Calculated properties

formula, space group, system, experimental value, theory, remark, result
Zn4O(AsO4)2, P21/c, -, -, HSE06, -, calculated least direct gap 3.80 eV
KBiO2, C2/c, -, -, r2SCAN+rVV10, -, shear modulus 21 GPa; Young's modulus 54 GPa
K2B2S7, C2/c, -, -, r2SCAN+rVV10, -, elongation of the equilibrium shape 2.07; flatness of the equilibrium shape 1.11; share of the equilibrium shape on its main form of face 55 %; mean surface energy of the equilibrium shape 0.296 J/m²; formation energy of a 5 nm particle -0.718 eV per atom; sphericity of the equilibrium shape 0.85
chalcopyrite BeSnAs2, I-42d, -, -, "the study of doping limits (r2SCAN+rVV10, against HSE06's band edges)", -, n-type doping limit below the conduction-band bottom 0.115 eV; p-type doping limit above the valence-band top -0.40 eV
Gd4Ni2Si2Bi, Pnma, -, -, r2SCAN, -, bulk modulus 76 GPa
TcBe16Sn8Ge7As32, P-4, -, -, r2SCAN, -, density 5.06 g/cm³; energy above competing phases 41 meV/atom; cohesive energy 3.53 eV/atom
C6H4N2S4, P21/c, -, -, r2SCAN+rVV10, -, shear modulus 7 GPa; Young's modulus 18 GPa
GdRhAl, Pnma, -, -, r2SCAN, -, volume 19.4 Å³ per atom
AgSCN, R3m, -, AgSCN (C2/c): volume 17.71 Å³/atom (diffraction), r2SCAN, -, volume 22.7 Å³ per atom
Ti3Se, Cmcm, B interstitial (B_i), -, r2SCAN, -, binding energy of one added B atom 1.05 eV; volume that one added B atom takes up 7.2 Å³; change of the cell's net moment with one B atom added 0.00 μB
Cs2Ti4O9, C2/m, (100) surface, -, r2SCAN, -, surface energy 0.23 J/m²
NaIrSe2, P-3m1, (10-11)-oriented surface, -, r2SCAN+rVV10, -, surface energy 0.93 J/m²
La3IrSn, Pnma, "neutral La vacancy, La-rich", -, r2SCAN, -, formation energy 2.25 eV
LiTi2S4, C2/m, (100)-oriented surface, -, r2SCAN, -, surface energy 0.31 J/m²
tetragonal Cr2B, -, -, -, r2SCAN, -, shear modulus 205 GPa; Young's modulus 506 GPa
TaNi3Pt4, I4/mmm, -, -, r2SCAN, -, bulk modulus 238 GPa
CuSbS3, R-3, (0001)-oriented surface, -, r2SCAN+rVV10, -, ionization potential 5.95 eV
SrO2, C2/c, -, "SrO2 (tetragonal, I4/mmm): density 4.78 g/cm³ (298 K)", r2SCAN+rVV10, -, density 4.54 g/cm³; energy above competing phases 9 meV/atom; cohesive energy 4.70 eV/atom
ScZnGa2, P4/mmm, (111)-oriented surface, -, LDA, -, work function 4.34 eV
La2Ir2In, C2/c, -, -, r2SCAN, -, volume 23.9 Å³ per atom
Ti3MoGa2, Cmmm, -, -, r2SCAN, -, density 6.72 g/cm³; energy above competing phases -28 meV/atom; cohesive energy 4.70 eV/atom; states at Fermi level 0.29 per eV per atom
HfZr5N6, C2/m, -, -, r2SCAN, -, formation energy -1.94 eV per atom
LiSiBO4, I-4, -, -, DD-RSH-CAM, -, calculated band gap 11.32 eV
LaAgF4, P4/mmm, -, -, r2SCAN, -, shear modulus 24 GPa; Young's modulus 65 GPa
Bi2S6O21, P-1, neutral O-site vacancy (V_O), -, r2SCAN, -, change of the net moment by a vacancy 0.00 μB
LaMg6Ge2, P4/mmm, (112) surface, -, r2SCAN, "on (112), next to Ge, La and Mg", barrier to splitting adsorbed H2 in r2SCAN 0.45 eV; barrier to splitting gaseous H2 in r2SCAN 0.3 eV; energy of H2's fragments side by side in r2SCAN -0.57 eV; transition-state energy for splitting H2 in r2SCAN 0.30 eV
Li3Hg3Sn, R3m, -, -, r2SCAN+rVV10, -, mean surface energy of the equilibrium shape 0.63 J/m²; share of the equilibrium shape on its main form of face 30 %; flatness of the equilibrium shape 1; elongation of the equilibrium shape 1.01; sphericity of the equilibrium shape 0.96; formation energy of a 5 nm particle -0.212 eV per atom
Ga8Te12S3, C2/c, -, -, "the study of doping limits (r2SCAN+rVV10, against HSE06's band edges)", -, n-type doping limit below the conduction-band bottom 0.43 eV; p-type doping limit above the valence-band top -0.08 eV
BiIn28Ga3O48, P-1, spin-unpolarized, -, r2SCAN, -, formation energy -1.83 eV per atom
ZnNi7Al16O32, Cm, -, -, r2SCAN+U, -, largest atomic moment 1.67 μB; magnetisation 0.04 T; lead of parallel spins over the best other order -2 meV per magnetic atom
ScHf3S6, C2/m, (001)-oriented surface, -, PBEsol, -, work function 2.86 eV
MnZrI6, P-31c, -, -, r2SCAN+rVV10, -, largest atomic moment 4.52 μB; magnetisation 0.00 T; lead of parallel spins over the best other order -1 meV per magnetic atom